We ran HSE06 on Ba2AsF (space group R-3m) and found that its calculated band gap is 1.68 eV.
We ran r²SCAN on Th6Mn23-type Co23Hf6 and found that its calculated band gap is 0.00 eV.
We ran r²SCAN on SrAlGeO6B (space group R-3) and found that its calculated band gap is 4.61 eV.
Experimentally, CuCrS2 (R3m) has a band gap of 0.83 eV (nanostructure, UV-vis-NIR absorption). We ran HSE06 on CuCrS2 (space group P63mc) and found that its calculated band gap is 1.45 eV.
When ZrHf2O6 (space group I4_1/amd) is calculated with r2SCAN0, the calculated band gap is 6.99 eV.
When Zn2CoTa (space group Fm-3m) is calculated with r²SCAN, the calculated band gap is 0.00 eV.
When GaCsOCl2 (space group Pbcm) is calculated with HSE06, the calculated band gap is 5.51 eV.
Experiment gives MoO3 (Pnma) a band gap of 2.9 eV (direct). We ran r²SCAN on MoO3 (space group Ama2) and found that its calculated band gap is 2.60 eV.
We ran HSE06 on SnCa4Te5 (space group C2/m) and found that its calculated band gap is 2.21 eV.
We ran HSE06 on BiGeSbO5 (space group Cc) and found that its calculated band gap is 3.78 eV.
We ran r2SCANh on PtTiSi (space group F-43m) and found that its calculated band gap is 1.66 eV.
When ZnCd2S3 (space group Imm2) is calculated with HSE06, the calculated band gap is 2.37 eV.
When OsK2O4 (space group Pbam) is calculated with HSE06, the calculated band gap is 1.87 eV.
When BeSeO4 (space group C222_1) is calculated with r2SCAN+rVV10, the calculated band gap is 4.69 eV.
We ran HSE06 on BeSi2B2 (space group Pnma) and found that its calculated band gap is 0.59 eV.
When Nb3Ta3Ce2Se6S6 (space group P-62m) is calculated with HSE06, the calculated band gap is 0.64 eV.